First-principles data

r2SCAN+rVV10 run on Mn(NH3)O (No. 11) finished: mean atomic volume = 9 A^3/atom
r2SCAN run on Dy4N2Se3 (C2/m) finished: mean atomic volume = 23 A^3/atom
PBE run on LiMnAs (No. 129) finished: mean atomic volume = 16 A^3/atom; vs measured: volume = 18.72 Å³/atom (diffraction)
r2SCAN run on 1T-MnS2 (P-3m1) finished: mean atomic volume = 19 A^3/atom; vs measured: MnS2 (Pa-3): volume = 18.76 Å³/atom (diffraction)
r2SCAN run on LaCuSnS3 (No. 11) finished: mean atomic volume = 23 A^3/atom
r2SCAN+rVV10 run on Ni2TaTe2 (Pnma) finished: mean atomic volume = 20 A^3/atom; vs measured: volume = 19.68 Å³/atom (diffraction)
PBE run on PrZn2 (No. 227) finished: mean atomic volume = 21 A^3/atom
r2SCAN+rVV10 run on Li2YbPb (Fm-3m) finished: mean atomic volume = 21 A^3/atom
r2SCAN run on CaWN2 (No. 194) finished: mean atomic volume = 11 A^3/atom
r2SCAN run on NaPd2O4 (No. 6) finished: mean atomic volume = 13 A^3/atom
r2SCAN+U run on Li2MnO3 (No. 166) finished: mean atomic volume = 11 A^3/atom; vs measured: Li2MnO3 (C2/m): volume = 8.32 Å³/atom (diffraction)
r2SCAN+rVV10 run on Ca2Fe(CN)6 (No. 162) finished: mean atomic volume = 15 A^3/atom
r2SCAN run on RbCu2Br3 (No. 63) finished: mean atomic volume = 28 A^3/atom
r2SCAN run on LuCo5P3 (No. 62) finished: mean atomic volume = 12 A^3/atom
r2SCAN run on Mn5S8 (No. 164) finished: mean atomic volume = 19 A^3/atom
PBE+D3 run on RhTe2I (No. 29) finished: mean atomic volume = 27 A^3/atom
r2SCAN+rVV10 run on K2Mn2OSe2 (I4/mmm) finished: mean atomic volume = 21 A^3/atom
PBE run on ScGeTe (No. 129) finished: mean atomic volume = 22 A^3/atom
r2SCAN run on Ir2Cu3Au3Be4 (P4/mmm) finished: mean atomic volume = 12 A^3/atom
r2SCAN run on Ta2N3 (No. 63) finished: mean atomic volume = 10 A^3/atom
r2SCAN run on LaIn2 (No. 74), NM calculation finished: mean atomic volume = 28 A^3/atom
r2SCAN run on Nb3Mn6Fe2B4 (No. 71) finished: mean atomic volume = 12 A^3/atom
r2SCAN run on Ag3TaS4 (P-43n) finished: mean atomic volume = 22 A^3/atom
r2SCAN run on Cs2YSb2 (No. 71) finished: mean atomic volume = 51 A^3/atom